Simulation summary

Ruddlesden-Popper Sr3Mo2O7 (space group No. 139), neutral O vacancy (VO), O-rich
functional: r2SCAN
defect formation enthalpy ΔHf: 5.45 eV

Hf5TaGe4(130) (space group No. 83)
functional: r2SCAN
vacuum work function: 4.04 eV

InGaAsP (space group No. 160)
functional: r2SCAN
ion-clamped dielectric constant (r²SCAN): 11.49

Mg2Pt5Si3 (space group Cmc21)
functional: r²SCAN+rVV10
enthalpy of formation: -0.75 eV per atom

Zn2GeS4 (space group I-42m)
functional: HSE06
computed Eg: 3.61 eV

PmBi2(102) (space group No. 62)
functional: r2SCAN
γ_surf: 0.55 J/m2

Cd4TeS3 (space group No. 160)
functional: HSE06+D3
enthalpy of formation: -0.64 eV per atom

Ag2ZnSnS4 (space group I-42m)
functional: HSE06+D3
cell volume per atom: 22.2 Å³ per atom

In2Mo3O12 (space group Pbcn), interstitial Ni
functional: r2SCAN
binding energy for single-Ni insertion: -1.56 eV
volume change on inserting one Ni atom: -29.1 Å^3
change in total magnetic moment of the cell on adding one Ni atom: 0.00 μ_B

Cd3Te2Se (space group Cc)
functional: G₀W₀@r²SCAN
computed QP gap at the G0W0 level: 1.66 eV

clinopyroxene MgGeO3 (space group No. 15), Sc incorporated on the Mg sublattice (ScMg)
functional: a hydrogen-like model (on r²SCAN's band mass)
remark: a hydrogen-like estimate
min(ET − EV, EC − ET) for the deepest defect level in HSE06: 0.08 eV
dopant donor level below the CBM (HSE06): 0.08 eV

BaGaAlS4 (space group No. 125)
functional: r2SCAN
bulk modulus B: 35 GPa

HfB (space group Cmcm)
functional: r2SCAN
enthalpy of formation: -0.78 eV per atom
experimental value: HfB (phase not stated): formation enthalpy = -47 kcal/mol (298 K)

IrO2 (space group P42/mnm)
functional: r2SCAN
cell volume per atom: 10.6 Å³ per atom
experimental value: volume = 10.68 Å³/atom (diffraction)

Al27BiP26 (space group No. 216), carriers: holes
functional: HSE06
hole effective mass along the lightest direction (HSE06, no SOC): 0.76 m0
non-SOC HSE06 hole mass in the direction of largest mass: 0.76 m0
assured hole density-of-states effective mass (HSE06, without SOC): 1.88 m0
p-type Fermi surface complexity factor calculated with HSE06 neglecting spin–orbit interaction: 3.9
assured valence-band Fermi surface complexity factor Nv*K* from HSE06 without spin–orbit interaction: 3.9
minimum vertical separation between the two highest valence bands near the VBM (HSE06 without SOC): 0.00 eV

La2NiAl6Si4 (space group R-3m), (10-14) surface, no spin
functional: r2SCAN
γ_surf: 1.11 J/m2

Y3Tl (space group No. 221)
functional: r2SCAN
net magnetization: 0.47 μ_B/atom

SrAgSn (space group No. 62)
functional: r2SCAN
shear modulus G: 27 GPa
modulus of elasticity in tension: 69 GPa

Zn2Sn2As3N (space group No. 5)
functional: r2SCAN
net magnetization: 0.00 μ_B/atom

ScTiGe4 (space group No. 38)
functional: r²SCAN+rVV10
bulk modulus B: 102 GPa

BiSb3Te6 (space group No. 166)
functional: the single-layer tool (HSE06, on r²SCAN+rVV10's structure)
HSE06 energy gap of a single layer in vacuum: 1.17 eV

emplectite (BiCuS2)
functional: HSE06
computed Eg: 1.30 eV
experimental value: band gap = 1.65 eV

Dion–Jacobson layered perovskite RbCa2Ta3O10(001)
functional: r2SCAN
ionisation energy: 4.89 eV

ZnInGaO4 (space group No. 160), Co incorporated on the Ga sublattice (CoGa)
functional: r²SCAN, against HSE06's band edges
donor CTL below the CB minimum: 1.83 eV
acceptor level above the VBM: 2.48 eV
distance of the deepest charge transition level from the closer band edge: 1.18 eV
defect-related photoluminescence (PL) peak energy: 0.76 eV
classical barrier for nonradiative carrier capture: 0.13 eV